Simulation summary

Al4TiO8 (#12) by rev-vdW-DF2 → mh* (harmonic average over directions) 3.824 m0
Ba2Ca2As2O (#139) by WC → V/N 26 Å^3/atom
SrYPt2 (Amm2) by r2SCAN+rVV10 → near-Fermi-level density of states (DOS, window half-width ≈ 0.2 eV) 0.434 states/eV per atom, avg. Fermi velocity vF 5.165 10⁵ m/s
MoRuRhPt (#47) by GGA-PBEsol (remark: without LO-TO splitting) → ω_max(Γ) 206 cm-1
YHfPt4Zn2 (#187) by HSE (remark: doubtful: it includes the strain energy of another functional's geometry) → enthalpy of formation -1.1 eV/atom
PdAgZn (#107) by r2SCAN-L → near-Fermi-level density of states (DOS, window half-width ≈ 0.2 eV) 0.282 states/eV per atom, avg. Fermi velocity vF 9.072 10⁵ m/s
Lu3MoO6 (R-3) by PET-OMat-S (machine-learned potential) → V/N 14 Å^3/atom
KRbSiF2Cl4 (Cm) by GGA-PBEsol → electron effective mass 0.61 m0
2H-tungsten telluride (#194), +1.6% uniaxial strain along [0001] by r2SCAN+rVV10 → elastic strain energy 0.799 meV/atom, σ (uniaxial, tension positive) 0.598 GPa
half-Heusler VCoGe by PET-OMat-S (machine-learned potential) → bulk modulus B0 164 GPa
GaAlSb2 (P3m1), -1% uniaxial strain along [0001] by HSE → theoretical Eg 0.8 eV
Nb3Au (#123) by HSE → V/N 18 Å^3/atom; vs lab value: Nb3Au (Pm-3n): volume 17.73 Å³/atom (diffraction)
TaW4 (#166), -1% biaxial strain in the (11-20) plane by r²SCAN → near-Fermi-level density of states (DOS, window half-width ≈ 0.2 eV) 0.361 states/eV per atom, elastic strain energy 5.163 meV/atom, avg. in-plane stress (+ = tension) -5.116 GPa
RbKAs2F8 (#5) by PET-MAD-S 1.6 (machine-learned potential) → enthalpy of formation -2.6 eV/atom
Zr2SSeTe2 (#156) by rev-vdW-DF2 → min. optical phonon freq. at Γ (imag. as negative) 24.98 cm-1
Sr6Ag3AlSn2 (#5), +2% uniaxial strain along [001] by GGA-PBEsol → maximum distance from Ag to its first-shell neighbors 2.911 Å, average lateral strain -0.431 %
SmNi2P2 (Fmmm) by PBEsol+DMFT (remark: 4f levels left out) → theoretical Eg 0.0 eV
Sc2ZnSnO6 (R3) by HSE → enthalpy of formation -2.7 eV/atom
Mg2ZnBN3 (#194) by GGA-PBEsol → V/N 12 Å^3/atom
VPt2Al (Fm-3m) by PBEsol+DMFT → largest paramagnetic-state d-shell local moment at long times 2.011 μB, largest instantaneous d-shell magnetic moment 2.553 μB
CsRbThGeS4 (#10) by HSE → enthalpy of formation -1.4 eV/atom
tetragonal barium peroxide (#139) by GGA-PBEsol → lattice parameter a 3.773 Å, cell parameter along the c axis 6.752 Å, calculated density 5.849 g/cm3, average nearest-neighbor distance ⟨dNN⟩ 1.864 Å, minimum nearest-neighbour distance for Ba 2.637 Å; vs lab value: a = 3.78 Å (diffraction), density 5.43 g/cm³ (tetragonal)
SrCdZn2Si2 (#164) by GGA-PBEsol → V/N 20 Å^3/atom
Mg2Cd4TeSSe4 (#12) by PET-MAD-S 1.6 (machine-learned potential) → min. optical phonon freq. at Γ (imag. as negative) 46.78 cm-1
HfSn2 (#63), -2.25% biaxial strain in the (001) plane by GGA-PBEsol → V/N 22 Å^3/atom
paramontroseite VO2 (Pnma), -1.2% biaxial strain in the (010) plane by PBEsol+DMFT → largest paramagnetic-state d-shell local moment at long times 0.682 μB, largest instantaneous d-shell magnetic moment 1.584 μB, quasi-particle mass in units of the bare band mass 2.059
Sn3S2Se4 (#156), +1% uniaxial strain along [0001] by SevenNet-l3i5+D3(BJ) (machine-learned potential) (remark: without LO-TO splitting) → ω_max(Γ) 298 cm-1
nickel monophosphide (NiP) (#63) by r²SCAN → avg. Fermi velocity vF 6.881 10⁵ m/s
Au2SnSTe2 (#156), on the lattice of In2SnSTe2 by r²SCAN (remark: doubtful: this method may have relaxed the cell to another structure than the given one) → near-Fermi-level density of states (DOS, window half-width ≈ 0.2 eV) 0.619 states/eV per atom
TaRu5Si4 (P4/mmm), +0.75% biaxial strain in the (110) plane by GAM → near-Fermi-level density of states (DOS, window half-width ≈ 0.2 eV) 0.379 states/eV per atom, avg. in-plane stress (+ = tension) 3.525 GPa
InGa2P2Bi (#8) by SCAN+rVV10 → enthalpy of formation -0.2 eV/atom
Zr3S2Se4 (#146), +2% uniaxial strain along [0001] by HSE06+D3 (remark: without LO-TO splitting) → ω_max(Γ) 314 cm-1